DFT results

Within PBE+U, Ag2Cr3SbO8 in R-3m is found to have a cell parameter a of 6.278 angstrom and a cell length c of 15.54 angstrom.

Hg4TeSe3 in No. 215 was studied in DFT (PBE), where its V/N equals 32.6 A^3/atom.

Within r2SCANh, Sn3N4 in Fd-3m (at 20 GPa) is found to have a theoretical band gap Eg of 2.62 eV. When Sn3N4 (Fd-3m) at ambient pressure is measured, the band gap is 1.6 eV (powder, soft X-ray absorption and emission spectroscopy).

Within DFT (PBE), HfTaO4 in No. 14 (remark: doubtful) is found to have a N(E) within ~0.4 eV of EF of 0.469 states/eV per atom.

CaMnBiBr in No. 25 was studied in MACE-MPA-0 (machine-learned potential) (remark: not the ground state; doubtful: it relaxed to a cell whose proportions differ from the given one's by over 8%), where its bulk modulus B0 equals 31 GPa.

CsRbCd2F6 in Fm-3m (-2% uniaxial strain along [111]) was studied in HSE06@PBE, where its theoretical band gap Eg equals 5.10 eV.

BaSrHf2O6 in No. 25 was studied in PBEsol+U, where its theoretical band gap Eg equals 3.52 eV.

CuZn3O4 in Cm was studied in DFT (PBEsol), where its V/N equals 11.7 A^3/atom.

CsVSiO4 in No. 173 was studied in PBE+U, where its E_form equals -2.74 eV per atom.

In2GaAlS6 in R3 (R3 order with 75% unlike pairs) was studied in PET-OMat-S (machine-learned potential), where its V/N equals 20.5 A^3/atom.

Sc2InAlN4 in No. 47 (+1.5% biaxial strain in the (001) plane) was studied in mBJ, where its theoretical band gap Eg equals 1.86 eV.

Ni4GeSi in P-6m2 (at 3 GPa) was studied in DFT (PBE), where its cell parameter a equals 3.952 angstrom, its cell length c equals 5.016 angstrom, its crystal density equals 8.210 g cm⁻³, its average nearest-neighbor distance equals 2.342 angstrom, its shortest Ge–neighbor distance in the first coordination shell equals 2.282 angstrom and its largest Ge–ligand distance in the first coordination shell equals 2.615 angstrom.

Pb3C2Ge in No. 119 was studied in PET-MAD-S 1.6 (machine-learned potential) (remark: without LO-TO splitting), where its maximum zone-center phonon frequency (no LO-TO splitting) equals 457 cm^-1.

Cd2VAsO7 in No. 8 was studied in SevenNet-0 (machine-learned potential), where its V/N equals 14.7 A^3/atom.

PbSnTe2 in No. 166 was studied in PET-OMAD-S (machine-learned potential), where its min. optical phonon freq. at Γ (imag. as negative) equals 35.54 cm^-1.

Ti2Pt2GeSi in No. 115 (+1.5% biaxial strain in the (001) plane) was studied in B3LYP, where its theoretical band gap Eg equals 1.94 eV.

Within DFT-LDA, TiPSe3 in No. 148 is found to have a magnetic moment per atom of 0.00 μB/atom.

PbGeCS in P3m1 (-1% biaxial strain in the (0001) plane) was studied in PBE+D3(BJ), where its cell parameter a equals 3.362 angstrom, its cell length c equals 8.061 angstrom, its crystal density equals 6.817 g cm⁻³, its average nearest-neighbor distance equals 2.287 angstrom, its shortest Pb–neighbor distance in the first coordination shell equals 2.636 angstrom and its largest Pb–ligand distance in the first coordination shell equals 2.636 angstrom.

CoPt in Pm-3m (on the lattice of CoFe) was studied in DFT (PBE), where its magnetic moment per atom equals 0.72 μB/atom. In the lab, unstrained CoPt (tetragonal, P4/mmm) shows a saturation moment per atom of 1.18 μB (low temperature).

AgCuAl2 in No. 164 was studied in PET-OMAD-S (machine-learned potential), where its V/N equals 16.8 A^3/atom.

Hf2VNbN4 in No. 187 was studied in PET-MAD-S 1.6 (machine-learned potential), where its bulk modulus B0 equals 265 GPa.

Within hybrid DFT (HSE06), Ba2AgO6I in Fm-3m (at 3 GPa) is found to have a theoretical band gap Eg of 1.04 eV.

Within SCAN, chalcopyrite MgSiP2 (+0.8% uniaxial strain along [001]) is found to have a directionally averaged hole effective mass (harmonic mean) of 0.368 m₀, an E(ε) − E(0) of 0.180 meV atom⁻¹ and a uniaxial stress (tension positive) of 0.358 GPa.

Within DFT (PBE), Be2PdZnAl2 in No. 6 is found to have a N(E) within ~0.4 eV of EF of 0.314 states/eV per atom.

Within DFT (PBE), Cs2Pt3S2Se2 in Fmm2 (+1% biaxial strain in the (001) plane) is found to have a directionally averaged hole effective mass (harmonic mean) of 1.347 m₀, an E(ε) − E(0) of 1.448 meV atom⁻¹ and an average in-plane stress (tensile positive) of 0.760 GPa.

Within DFT (PBE), La2Ru6SiGe3 in P-6m2 is found to have a N(E) within ~0.4 eV of EF of 0.884 states/eV per atom.

Within DFT (PBEsol), VMo2IrO8 in No. 44 (at 10 GPa) is found to have a V/N of 10.1 A^3/atom.

Within GW (G0W0@LDA), BaMg2Bi2 in No. 164 (+2.4% uniaxial strain along [0001], other dimensions held) is found to have a theoretical band gap Eg of 1.07 eV.

An isolated sheet of ZnO was studied in DFT (PBE), where its ionization potential equals 4.28 eV.

NiPd in No. 221 (at 1.5 GPa) was studied in DFT (PBE) (remark: doubtful), where its N(E) within ~0.2 eV of EF equals 1.418 states/eV per atom.

β-InSe was studied in r2SCAN+rVV10, where its directionally averaged hole effective mass (harmonic mean) equals 0.221 m₀, its Hill-averaged shear modulus GH equals 15.12 GPa, its E_VRH equals 38.42 GPa, its elastic modulus C11 equals 70.06 GPa and its elastic modulus C12 equals 23.69 GPa. Measurements on InSe (γ, R3m) find a hole mass of 0.73 m_e (in the basal plane, photoluminescence).

Within DFT (PBEsol), CeB6 in Pm-3m is found to have a magnetic moment per atom of 0.11 μB/atom.